MS2 run on ordered Ga0.5Al0.5P (P3m1, trigonal), +0.75% [11-20] uniaxial strain finished: volume = 21 Å3/atom
PBE run on thortveitite-type manganese(II) pyrovanadate finished: volume = 13 Å3/atom [measured: volume 12.85 Å³/atom (diffraction)]
PBEsol run on HfTi3O8 (Cmmm), -3% biaxial strain in the (100) plane finished: volume = 10 Å3/atom
PBEsol run on IrAl2 (P4/mmm, tetragonal) finished: volume = 17 Å3/atom
revTPSS run on ordered PbGe0.5Sn0.5 (P3m1, trigonal), at 4 GPa finished: volume = 32 Å3/atom
PBEsol run on TaNb3P4 (Pmm2), +2.4% biaxial strain in the (010) plane finished: volume = 16 Å3/atom
r2SCAN run on Hf2VNbN4 (P-6m2, hexagonal) finished: volume = 11 Å3/atom
MACE-MPA-0 (machine-learned potential) run on Ba2RuPbO6 (P4/mmm, tetragonal) finished: volume = 15 Å3/atom
LDA run on SrMn2BiO6 (I4mm, tetragonal), nonmagnetic calculation finished: volume = 11 Å3/atom
MACE-MPA-0+D3(BJ) (machine-learned potential) run on thortveitite-type indium pyrosilicate finished: volume = 12 Å3/atom [measured: volume 11.89 Å³/atom (300 K, diffraction)]
PBE+D3(BJ) run on PbSiP2 (P3m1) finished: volume = 25 Å3/atom
CHGNet 0.3.0 (machine-learned potential) run on SnGeSi (Imm2, orthorhombic), biaxially strained by +1.6% in the (100) plane (remark: doubtful: it relaxed to a cell whose proportions differ from the given one's by over 8%) finished: volume = 27 Å3/atom